Calculated properties

compound, symmetry, functional, cell volume per atom [Å³ per atom], measured
ZrGaAlSi, I4/mmm, r2SCAN, 16.6, -
PbBr2Cl2, "C2/m, #12", r2SCAN+rVV10, 30.4, -
CsPbClF2, "P4mm, #99", r2SCAN, 27.8, -
LuVN2, "P63/mmc, #194", r2SCAN, 10.6, -
Ca2Zr2S5, "P-3m1, #164", r2SCAN, 21.8, -
K2CuVO5, "P21/m, #11", r2SCAN+rVV10, 16.4, -
Rb2LiAlF6, "P-3m1, #164", r2SCAN, 14.6, -
Ba6Bi5Sb4, Immm, r2SCAN+rVV10, 37.2, -
LiAu, "I41/amd, #141", r2SCAN, 15.4, -
TaOIBr, "C2/m, #12", r2SCAN+rVV10, 25.1, -
β-Tl2TeO3, -, r2SCAN, 21.4, "Tl2TeO3 (Pban): volume 20.17 Å³/atom (298 K, diffraction)"
AcAl2, P63/mmc, r2SCAN, 24.5, -